crystal, symmetry, expt., method, calculated minimum direct band gap [eV]
Ag3PS4, "Pmn21, #31", "band gap 2.43 eV (powder, diffuse reflectance)", HSE, 2.24
CuAlP2S6, P21/c, -, HSE, 3.49